r2SCAN+U run on MnTa₂(P₂O₇)₃ (space group P2₁/c, #14) (remark: the magnetic order is undecided) finished: maximum local magnetic moment = 4.25 μB, volume magnetization μ0M = 0.14 T, ferromagnetic stabilization energy relative to the lowest competing magnetic order = 0.0 meV per magnetic atom
DFT (r2SCAN) run on (NH₄)₃RbSn₄Cl₁₂ (space group P1, #1) finished: crystal density = 2.52 g cm⁻³, decomposition energy (negative if stable) = 1 meV atom⁻¹, crystal binding energy relative to isolated atoms = 3.19 eV per atom
DFT (r2SCAN) run on LaPdGe₂ (space group Cmcm, #63) finished: calculated bandgap energy = 0.00 eV
DFT (r2SCAN) run on Sc₂ZrN₃ (space group I4/mmm, #139) finished: crystal density = 5.33 g cm⁻³, decomposition energy (negative if stable) = 2 meV atom⁻¹, crystal binding energy relative to isolated atoms = 6.83 eV per atom, DOS(EF) = 0.18 per eV per atom
DFT (r2SCAN) run on CaNb₂O₄ (space group Pbcm, #57) finished: volume per atom = 12.6 A^3/atom [experiment: volume = 12.55 Å³/atom (diffraction)]
DFT (r2SCAN) run on HfTa5N10 (space group Amm2) finished: E_f = -1.25 eV per atom
DFT (r2SCAN) run on vanadium aluminum carbide MAX phase, neutral vacancy on the aluminum sublattice finished: total magnetic moment difference (cell with one vacancy minus perfect cell) = 0.00 μB
r2SCAN+rVV10 run on Pb₂CdS₃ (space group P2₁/m, #11) finished: hydrogenic donor ionization energy ED = 1.1 meV, hydrogenic donor radius = 85.4 Å, total (electronic + ionic) dielectric constant ε0 for screening of a point charge = 73.2
r2SCAN+rVV10 run on indium arsenate (space group Pbcn, #60) finished: volume per atom = 10.9 A^3/atom
DFT (r2SCAN) run on Sr₃Sc₂O₅Te (space group P4/mmm, #123) finished: calculated bandgap energy = 2.75 eV
r2SCAN+rVV10 run on Tl3MgCdTa3O14 (space group R-3m) finished: volume per atom = 12.7 A^3/atom
hybrid DFT (HSE06) run on Ca₄Hf₃TiO₁₂ (space group R3̄, #148) finished: calculated bandgap energy = 5.65 eV